Experimentally, Sr3Ir2O7 (orthorhombic Ruddlesden-Popper n=2, Bbeb, Ccce) has a = 5.511, b = 5.512, c = 20.883 Å (single crystal, 295 K, Bbeb setting, synchrotron single-crystal x-ray diffraction, on the paper's own axes). Within r2SCAN, bilayer iridate Sr₃Ir₂O₇ (Ccce) (uniaxially strained by +2% along [100]) is found to have a lattice constant a of 5.612 angstrom, a unit cell dimension b of 20.88 angstrom, a unit cell dimension c of 5.447 angstrom, a density ρ of 7.902 g/cm³, an average nearest-neighbor distance of 2.121 angstrom and a shortest O nearest-neighbour distance of 2.006 angstrom.

Within HSE06@PBE, an ultrathin sheet of ZrSSe is found to have an ionization potential (IP) of 6.19 eV.

rhombohedral perovskite potassium niobate was studied in HSE06@PBE, where its calculated Eg^dir equals 5.177 eV.

In the lab, Mg2Si (Fm-3m) shows a formation enthalpy of -67 kJ/mol, or -0.23 eV/atom. antifluorite magnesium silicide was studied in WC, where its ΔEf equals -0.17 eV/atom.

Within PBEsol+D3(BJ), Li₂MgGeO₄ (lithium magnesium germanate) (C2/m) is found to have an electron effective mass of 0.43 m_e.

Within GW (G₀W₀@PBE), ScTaO4 (P21) is found to have a calculated Eg^dir of 4.615 eV.

Experimentally, unstrained RbBr (Fm-3m) has a volume of 40.65 Å³/atom (diffraction). Within PBE+D3(BJ), rock-salt rubidium bromide (uniaxially strained by -3% along [001]) is found to have an atomic volume of 39.3 Å³/atom.

ordered Hf₀.₅Ti₀.₅S₂ (P4̄m2) was studied in PBE (remark: doubtful: the gap is so narrow that the bands may be inverted), where its electron effective mass equals 0.14 m_e.

Experimentally, ScAs (Fm-3m) has a formation enthalpy of -272.7 kJ/mol (NaCl type, 298 K). Within r2SCAN, rock-salt ScAs (Fm-3m) is found to have a ΔEf of -1.61 eV/atom.

Within PBE0@PBE, CdZnSn2O6 (R3) (+1.5% biaxial strain in the (10-10) plane, other dimensions held) is found to have a calculated Eg^dir of 3.697 eV.

BiI3-type ferric chloride (uniaxially strained by +3% along [112̄0]) was studied in rVV10 (remark: not the ground state), where its ⟨ε⊥⟩ equals -0.729 %.

Measurements on unstrained Ni0.5Pt0.5 (alloy, Fm-3m) find an ordered moment of 0.28 μB (for Ni, magnetic diffuse neutron scattering). Within PBE, NiPt (P3m1) (+0.8% biaxial strain in the (11-20) plane) is found to have a density of states within about 0.2 eV of the Fermi energy of 1.546 states/eV per atom, a degree of spin polarisation around EF of -64.45 %, a highest spin moment of any atom of 0.829 Bohr magnetons, a strain energy per atom of 1.921 meV/atom and an average in-plane stress (tensile positive) of 2.901 GPa.